hexagonal MgSe$_{2}$Zn (P6$_{3}$mc), (0001) biaxial strain, ε = +2.4% | PET-MAD-S 1.6 (machine-learned potential) | mean atomic volume 25 Å^3/atom
trigonal CoGaNa$_{2}$O$_{4}$ (P$\bar{3}$m1), 5 GPa | GGA-PBE | (V − V$_{0}$)/V$_{0}$ -3.590 %
tetragonal Cu$_{2}$In$_{5}$ (I4/mmm) | GGA-PBE | unit-cell parameter a 3.249 Å | c-axis lattice parameter 29.18 Å | theoretical density 7.561 g cm⁻³ | mean nearest-neighbour (NN) spacing 2.973 Å | min. In–1NN distance 2.856 Å | maximum first-shell bond length around indium 3.472 Å
monoclinic AlO$_{6}$V$_{3}$ (Pm) | GGA-PBEsol | magnetization M 0.5 μB/atom
cubic O$_{6}$ReScSr$_{2}$ (Fm$\bar{3}$m), (001) biaxial strain, ε = +1.5% | r²SCAN | near-Fermi-level density of states (DOS, window half-width ≈ 0.2 eV) 0.284 states/eV per atom
8H-ZnS (P63mc), -1.2% biaxial strain in the (0001) plane | r²SCAN | hole conductivity effective mass (directional harmonic mean) 0.467 m₀ | strain energy 2.949 meV atom⁻¹ | mean in-plane stress σ$_{∥}$ (positive = tensile) -1.910 GPa; vs measured: unstrained ZnS (phase not stated): hole mass 0.58 m_e
rhombohedral Bi$_{2}$SeTe$_{2}$ (R$\bar{3}$m), (0001) biaxial strain, ε = -1% | GFN1-xTB (tight binding) | strain energy 0.907 meV atom⁻¹ | mean in-plane stress σ$_{∥}$ (positive = tensile) -0.510 GPa
In3O4Cl (P4/mmm) | GGA-PBE | mean atomic volume 16 Å^3/atom
monoclinic GeNi$_{3}$PtSi$_{3}$ (Pm), +2.4% biaxial strain in (001), no Poisson relaxation | MACE-MPA-0 (machine-learned potential) | strain energy 15.92 meV atom⁻¹ | mean in-plane stress σ$_{∥}$ (positive = tensile) 7.461 GPa
tetragonal PbSSnTe (P4/mmm) | optB88-vdW | C$_{44}$ 15.72 GPa | ν$_{VRH}$ 0.247 | speed of sound (longitudinal, polycrystalline) 3.482 km/s | transverse wave speed c$_{T}$ in a polycrystalline solid 2.018 km/s | θ$_{D}$ from the mean sound velocity 211.1 K
orthorhombic sodium antimonide (Na$_{3}$Sb) (Pmm2), uniaxial strain ∥ [010]: +0.8% | r²SCAN (remark: doubtful) | near-Fermi-level density of states (DOS, window half-width ≈ 0.2 eV) 0.215 states/eV per atom | average Fermi velocity 7.019 10⁵ m/s
hexagonal INbP (P$\bar{6}$m2), 2 GPa | LDA | theoretical E$_{g}$ 0.0 eV
orthorhombic silica (SiO$_{2}$) (C222$_{1}$), uniaxial strain ∥ [001]: +1% | WC | theoretical minimum direct band gap 5.720 eV; vs measured: unstrained SiO2 (P42/mnm): optical gap 8.75 eV (single crystal, 290 K, optical absorption threshold)
rhombohedral MgO$_{8}$Ti$_{4}$ (R$\bar{3}$m) | GGA-PBE | near-Fermi-level density of states (DOS, window half-width ≈ 0.4 eV) 0.337 states/eV per atom
orthorhombic CaCdO$_{4}$Zn$_{2}$ (Amm2), (010) biaxial strain, ε = +3% | PBEsol+SOC | effective mass of electrons 0.18 m₀
L12 Al$_{3}$Li | r²SCAN | unit-cell parameter a 4.001 Å | theoretical density 2.279 g cm⁻³ | mean nearest-neighbour (NN) spacing 2.829 Å; vs measured: a = 4.01 Å (δ' (L12))
rhombohedral Al$_{3}$As$_{5}$In$_{2}$ (R3m), +3% biaxial strain in (0001), no Poisson relaxation | LDA | hole conductivity effective mass (directional harmonic mean) 0.079 m₀ | strain energy 20.68 meV atom⁻¹ | mean in-plane stress σ$_{∥}$ (positive = tensile) 4.359 GPa
trigonal C$_{3}$Ta$_{2}$Zr (P$\bar{3}$m1) | rev-vdW-DF2 | near-Fermi-level density of states (DOS, window half-width ≈ 0.4 eV) 0.285 states/eV per atom
tetragonal AsIn$_{2}$P (P$\bar{4}$m2) | GGA-PBE | lowest zone-center optical phonon frequency (negative if imaginary) 57.73 cm⁻¹
SnSi7 (P3m1), +3.6% uniaxial strain along [0001], other dimensions held | r²SCAN | near-Fermi-level density of states (DOS, window half-width ≈ 0.2 eV) 0.080 states/eV per atom | strain energy 17.00 meV atom⁻¹ | uniaxial stress σ (positive in tension) 6.697 GPa
Ti2SiGe (Pmma), +1% biaxial strain in the (010) plane | SCAN | mean atomic volume 17 Å^3/atom
orthorhombic lithium disilicate (Li$_{2}$Si$_{2}$O$_{5}$) (Ccc2), (001) biaxial strain, ε = +2% | GLLB-SC | effective mass of electrons 0.60 m₀
tetragonal NTaZr (P4/nmm) | PET-OMAD-S (machine-learned potential) | mean atomic volume 15 Å^3/atom
tetragonal CeFeSi (P4/nmm) | MACE-MPA-0 (machine-learned potential) | mean atomic volume 18 Å^3/atom
tetragonal CaO$_{7}$Sr$_{2}$Ti$_{2}$ (I4mm), (100) biaxial strain, ε = +0.75% | revPBE | effective mass of electrons 0.62 m₀
rhombohedral Ga$_{3}$In$_{2}$N$_{5}$ (R3m) | LDA | theoretical minimum direct band gap 0.213 eV; vs measured: Ga3In2N5 (alloy, P63mc): band gap 2.05 eV (film, optical transmission)
trigonal C$_{5}$GePb$_{2}$Si$_{4}$ (P3m1) | rev-vdW-DF2 | E$_{f}$ 0.3 eV/atom
orthorhombic antimony trioxide (Sb$_{2}$O$_{3}$) (Fdd2), keeping the Au$_{2}$O$_{3}$ lattice | GLLB-SC | theoretical E$_{g}$ 1.6 eV; vs measured: unstrained Sb2O3 (senarmontite, Fd-3m): band gap 4.2 eV
bismuth-I, uniaxial strain ∥ [1$\bar{1}$00]: +1.5% | AM05 | strain energy 1.179 meV atom⁻¹ | uniaxial stress σ (positive in tension) 0.715 GPa
rhombohedral gallium phosphide (GaP) (R$\bar{3}$m), (0001) biaxial strain, ε = -0.75% | GGA-PBEsol | lattice strain Δd/d$_{0}$ of the (0001) planes 0.246 %
trigonal AsO$_{6}$PbSb (P312), (0001) biaxial strain, ε = -1.2% | HSE | theoretical minimum direct band gap 3.851 eV
tetragonal CoRuSi$_{4}$ (P4/mmm), 8 GPa | GGA-PBE | mean atomic volume 13 Å^3/atom